DFT results

antiperovskite La3InO (Pm-3m); r2SCAN meta-GGA; lattice constant a: 5.085 Å; density: 6.913 g/cm³; mean distance to the nearest neighbour: 2.753 Å; vs measured: a = 5.072 Å (X-ray powder diffraction)